r2SCAN predicts that the (010) face of Zr2HfN3 [Immm, No. 71] (6.8 Å thick layer) has a calculated VBM–CBM gap of 0.00 eV.

PBEsol predicts that a nanosheet of ordered Mo0.25W0.75PBr (remark: doubtful) has a conduction band minimum below the vacuum level of 2.96 eV.

optB86b-vdW predicts that the (010) face of monoclinic KO3Cl (11.2 Å thick layer) (remark: doubtful: it includes the strain energy of another functional's geometry) has a specific surface energy of 0.33 J/m^2.

LAK predicts that the (11-20) face of AlBAs2 [R3m, No. 160] (9.1 Å thick layer) has a calculated VBM–CBM gap of 0.78 eV.

r2SCAN gives Co3Ti3Ge2Si [P3, No. 143] a density of states within about 0.4 eV of the Fermi energy of 0.661 states/eV per atom.

PBEsol predicts that Ag8S3O [F-43m, No. 216] has a ρ_calc of 5.824 g/cm3, an avg. NN distance rNN of 2.202 Å, a length of lattice vector a of 10.36 Å, an average nearest-neighbor distance around O (CN = 4) of 2.121 Å and an average nearest-neighbor distance around S (CN = 4) of 2.284 Å.

HSE06@PBE predicts that the (11-20) face of SnPb2S2Se [P3m1, No. 156] (4.3 Å thick layer) has an ionisation energy of 5.09 eV.

Measurements on the (110) surface of InSb (F-43m) find an ionisation energy of 4.77 eV (single crystal, (110) face, photoelectric threshold). HSE03 gives the (110) face of InSb (18.8 Å thick layer) an ionisation energy of 4.77 eV.

r2SCAN predicts that the (101) face of gamma AlTi (4.6 Å thick layer) has a specific surface energy of 1.91 J/m^2.

PBEsol gives ordered Na1.5Li0.5O [Pn-3m, No. 224] a ρ_calc of 2.328 g/cm3, an avg. NN distance rNN of 2.321 Å, a length of lattice vector a of 5.359 Å, an average nearest-neighbor distance around Li (CN = 4) of 2.321 Å and an average nearest-neighbor distance around Na (CN = 4) of 2.321 Å.

LDA predicts that a neutral H interstitial defect in cubic SrF2 (24-atom supercell) has a calculated energy gap between occupied and unoccupied states of 2.324 eV.

PBE predicts that ordered In0.5Ga0.5Te0.5Se0.5 [Ima2, No. 46] has a calculated VBM–CBM gap of 0.00 eV.

As measured, AlN (P63mc) has an ionisation energy of 9.5 eV (air-exposed epitaxial film, unchanged after sputter and anneal, synchrotron ARUPS). r²SCAN+rVV10 predicts that the (001) face of B1 AlN (10.1 Å thick layer) has an ionisation energy of 4.97 eV.

PBEsol gives the (110) face of B2 CdCa [Pm-3m, No. 221] (16.0 Å thick layer) a specific surface energy of 0.71 J/m^2.

When Co (Fm-3m) is measured, a = 3.54 Å (fcc, 298 K) and the density is 8.7 g/cm³ (α, fcc, high-temperature phase). PBEsol gives fcc Co a length of lattice vector a of 3.465 Å, a ρ_calc of 9.410 g/cm3, an avg. NN distance rNN of 2.450 Å and a minimum interatomic distance of 2.450 Å.

RPBE predicts that MnRb2Te2 [C2/c, No. 15] has a largest local magnetic moment (spin contribution) of 4.368 Bohr magnetons.

MACE-MPA-0 (machine-learned potential) gives ordered Mg0.5Zn0.5SiO3 [R3, No. 146] a cell volume per atom of 9.2 Å³ per atom.

PBEsol predicts that Ni12PtCoMn2 [I4/mmm, No. 139] has a density of states within about 0.4 eV of the Fermi energy of 1.292 states/eV per atom, a spin polarization P close to the Fermi level of -35.03 %, a largest local magnetic moment (spin contribution) of 3.088 Bohr magnetons and an energy relative to the composition-weighted average of MnCoNi6 and MnPtNi6 in their P4/mmm forms of 6.106 meV atom⁻¹.

PET-MAD-S 1.6 (machine-learned potential) gives In3NAsSb [Cm] an E_f of -0.03 eV per atom.

LDA predicts that Sn2Si3Ge11 [Pm] has an energy relative to the composition-weighted average of Sn5Ge11 and Si5Ge11 in their Pm forms of 20.74 meV atom⁻¹.

As measured, InGaS3 (P61) has a band gap of 2.73 eV (imaging spectroscopic ellipsometry). rSCAN gives InGaS3 [Cc] a calculated VBM–CBM gap of 1.72 eV.

LAK predicts that neutral interstitial Mg in Mg3AsSb [Pmm2, No. 25] (30-atom supercell) has a calculated widest band gap in the vicinity of the Fermi level of 0.885 eV and a calculated energy gap between occupied and unoccupied states of 0.000 eV.

PET-OMat-S (machine-learned potential) predicts that Sc substituting for Ta in TaNbC2 [R-3m] (1 in 8) has an energy of substitution of -0.92 eV.

PBEsol+U gives the (101) face of NiO [P42/mmc, No. 131] (7.3 Å thick layer) (remark: doubtful: it includes the strain energy of another functional's geometry) a specific surface energy of 1.52 J/m^2.

PBE+D3(BJ) predicts that As incorporated on the Se sublattice in SnZrS2Se2 [P2/m, No. 10] (1 in every 8 substituted) has an energy of substitution of 1.49 eV.

PBE predicts that a neutral Zn vacancy in ZnSiCl6 [R-3] (32-atom cell) has a net magnetic moment of the simulation cell (spin only) of 1.996 Bohr magnetons and a largest local magnetic moment (spin contribution) of 0.069 Bohr magnetons.

PBE+D3 gives ordered PbSn0.5Si0.5O3 [R-3, No. 148] a cell volume per atom of 12.1 Å³ per atom.

HSE06 gives the (110) face of chalcopyrite AlCuTe2 (10.8 Å thick layer) an ionisation energy of 5.67 eV.

PBE gives a neutral S vacancy defect (6-fold site) in Nb3S4 [P63/m, No. 176] (28-site supercell, μ_Nb at the Nb-rich limit) a defect formation energy of 1.09 eV.

LDA (VWN) gives EuInCdSb2 [P3m1] a net magnetization of 1.38 μB per atom.

When bulk WP2 (Cmc21) is measured, the band gap is 0 eV (a metal, no gap). RPBE predicts that the (100) face of WP2 [C2/m, No. 12] (3.7 Å thick layer) has a calculated VBM–CBM gap of 0.00 eV.

PBE gives the (010) face of RhRu3 [Pmmn, No. 59] (8.6 Å thick layer) a density of states within about 0.2 eV of the Fermi energy of 1.334 states/eV per atom.